{"compound": "SnNaP (112̄0)", "space_group": "P6₃mc, #186", "system": "slab thickness = 5.8 Å", "expt.": "bulk SnNaP (P63mc): optical gap 0.95 eV (from a Tauc plot for an indirect gap, at an unstated temperature, by diffuse reflectance)", "method": "DFT (LDA)", "calculated bandgap energy [eV]": 0.93}
{"compound": "AlSc₂N₃ (001)", "space_group": "Immm, #71", "system": "slab thickness = 4.6 Å", "method": "DFT-PBEsol", "mean nearest-neighbour distance [Å]": 2.083, "separation of the film's two opposite outermost atomic planes [Å]": 2.896, "shortest interatomic distance d_min [Å]": 2.060}
{"compound": "vacancy-ordered double perovskite SnCs₂Br₆", "space_group": "Fm3̄m, #225", "method": "DFT-PBEsol", "E_form [eV atom⁻¹]": -1.41}
{"compound": "Ti₃CN₂ (010)", "space_group": "Immm, #71", "system": "slab thickness = 4.2 Å", "method": "DFT-PBEsol", "D(E) averaged from about 0.2 eV below to about 0.2 eV above EF [states/eV per atom]": 0.422}
{"compound": "NiO", "space_group": "R-3m", "system": "Fe substituting for Ni, 1 in 14", "expt.": "undoped NiO (R-3m): band gap 3.5 eV (4 K, optical reflectivity)", "method": "DFT-HSE06", "remark": "doubtful", "calculated widest DOS gap near the Fermi level EF [eV]": 2.752}
{"compound": "GaAlPSb", "space_group": "R3m", "system": "(11-20) surface, 8.3 Å film", "method": "rSCAN", "remark": "doubtful: it includes the strain energy of another functional's geometry", "surface energy per unit area [J m-2]": 0.57}
{"compound": "V₃Hf (100)", "space_group": "Cmmm, #65", "system": "slab thickness = 9.2 Å", "method": "PET-OMAD-S (machine-learned potential)", "surface energy per unit area [J m-2]": 2.11}
{"compound": "B2 MoTa (110)", "system": "slab thickness = 13.6 Å", "method": "DFT-PBE", "remark": "doubtful: it includes the strain energy of another functional's geometry", "surface energy per unit area [J m-2]": 2.68}
{"compound": "alpha-NiS", "space_group": "P63/mmc", "method": "vdW-DF-C09", "remark": "doubtful", "Fermi velocity averaged over the Fermi surface [10⁵ m/s]": 3.433}
{"compound": "Bi3Sb3Se4Te5", "space_group": "Cm", "method": "r²SCAN+D3(BJ)-ATM", "remark": "doubtful: it includes the strain energy of another functional's geometry", "E_form [eV atom⁻¹]": -0.27}
{"compound": "ordered Ge₀.₇₅Si₀.₂₅O₂", "space_group": "C2, #5", "method": "HSE06@PBE", "calculated widest DOS gap near the Fermi level EF [eV]": 5.765, "calculated occupied-unoccupied gap [eV]": 5.765}
{"compound": "Mg3ZnO4", "space_group": "C2/m", "system": "(010) surface, 6.0 Å film", "method": "rigid-ion Morse (force field)", "surface energy per unit area [J m-2]": 1.98}
{"compound": "Mg₅CdO₆", "space_group": "R3, #146", "method": "MACE-MPA-0 (machine-learned potential)", "E_form [eV atom⁻¹]": -2.48}
{"compound": "LaNbInC", "space_group": "P63mc", "method": "DFT-PBE", "lattice parameter along the a axis [Å]": 3.346, "lattice parameter c [Å]": 16.59}
{"compound": "GaCl₃", "space_group": "C2/m, #12", "expt.": "GaCl3 (phase not stated): formation enthalpy -125.4 kcal/mol (298 K)", "method": "PET-OMat-S+D3(BJ) (machine-learned potential)", "E_form [eV atom⁻¹]": -1.37}
{"compound": "InSb-I", "expt.": "longitudinal speed of sound 3.8 km/s, transverse speed of sound 1.91 km/s (293 K), Debye temperature 205 K", "method": "DFT-PBE", "remark": "doubtful: the k-mesh, or the interpolation on it, may be too coarse", "polycrystalline longitudinal elastic wave velocity vl [km s⁻¹]": 3.252, "isotropic aggregate VS [km s⁻¹]": 1.643, "Debye temperature from elastic constants [K]": 164.8}
{"compound": "CuSe", "space_group": "P4/nmm", "system": "sheet, 1 layer", "method": "PBE+D3(BJ)", "D(E) averaged from about 0.2 eV below to about 0.2 eV above EF [states/eV per atom]": 0.636}
{"compound": "PdSe (112̄0)", "space_group": "P6₃/mmc, #194", "system": "slab thickness = 3.9 Å", "method": "LDA+SOC", "D(E) averaged from about 0.2 eV below to about 0.2 eV above EF [states/eV per atom]": 1.009}
{"compound": "zinc-blende GaAs", "space_group": "F-43m", "expt.": "band gap 1.43 eV (sphalerite, at Γ)", "method": "DFT-r2SCAN", "calculated widest DOS gap near the Fermi level EF [eV]": 0.912, "calculated occupied-unoccupied gap [eV]": 0.912}
{"compound": "NbSi₂", "space_group": "P3₂12, #153", "system": "neutral Si-site vacancy (V_{Si}), Si-rich limit, 27-atom supercell", "method": "DFT-PBEsol", "remark": "doubtful: it includes the strain energy of another functional's geometry", "energy of formation [eV]": 3.04}
{"compound": "MoTaCN", "space_group": "P6̄m2, #187", "system": "C-site B (B_{C}), 25% B doping", "method": "WC", "D(E) averaged from about 0.4 eV below to about 0.4 eV above EF [states/eV per atom]": 0.532}
{"compound": "2H-InAs (101̄0)", "system": "slab thickness = 7.5 Å", "expt.": "InAs (F-43m): surface energy 0.43 J/m² (single crystal, (110) face, indentation)", "method": "WC", "remark": "doubtful: it includes the strain energy of another functional's geometry", "surface energy per unit area [J m-2]": 0.47}
{"compound": "defect stannite ZnIn2Se4", "space_group": "I-42m", "system": "(101) surface, 15.7 Å film", "method": "HSE06@PBE", "IP [eV]": 6.41}
{"compound": "Al₂CuNi (110)", "space_group": "P4/mmm, #123", "system": "slab thickness = 10.2 Å", "method": "DFT (LDA)", "remark": "doubtful: it includes the strain energy of another functional's geometry", "surface energy per unit area [J m-2]": 1.60}